{"formula": "SnCdPbSe3", "sg": "Imm2", "xc": "DFT (r2SCAN)", "remark": "doubtful: the gap is so narrow that the bands may be crossed or inverted", "calculated smallest direct gap [eV]": 0.981}
{"formula": "WNiSb2", "sg": "P63/mmc", "xc": "PET-OMat-S (machine-learned potential)", "elastic constant C44 [GPa]": 83.87, "Poisson's ratio (Hill average)": 0.332, "longitudinal speed of sound in a polycrystal [km/s]": 4.151, "transverse speed of sound in a polycrystal [km/s]": 2.081, "elastic Debye temperature [K]": 260.6}
{"formula": "NiPt", "sg": "R-3m", "case": "(10-11)-layered antiferromagnetic order", "xc": "BEEF-vdW", "magnetic moment [μB per atom]": 0.00, "experiment": "Ni0.5Pt0.5 (alloy, Fm-3m): saturation moment per atom 0.22 μB (average moment per atom)"}
{"formula": "NaLuTe2", "sg": "P3m1", "case": "P3m1 order with 38% unlike pairs", "xc": "DFT (r2SCAN)", "density [g/cm³]": 6.101, "mean distance to the nearest neighbour [Å]": 3.061, "lattice constant a [Å]": 4.246, "lattice constant c [Å]": 31.60}
{"formula": "Ni2NpGe2", "sg": "P4/mmm", "xc": "HSE12", "magnetic moment [μB per atom]": 0.00}
{"formula": "FeCo5Al4", "sg": "P4/mmm", "case": "at 15 GPa", "xc": "DFT (r2SCAN)", "density of states within about 0.2 eV of the Fermi level [states/eV per atom]": 0.249, "spin polarisation near the Fermi level [%]": 53.45, "largest spin moment on one atom [μB]": 2.942}
{"formula": "Ag2Ir2Ca3SrN2", "sg": "Fmmm", "xc": "vdW-DF2", "volume [Å³ per atom]": 21.5}
{"formula": "Hg2SSe", "sg": "R3m", "case": "R3m order with 12% unlike pairs", "xc": "PET-OMat-S (machine-learned potential)", "volume [Å³ per atom]": 28.9}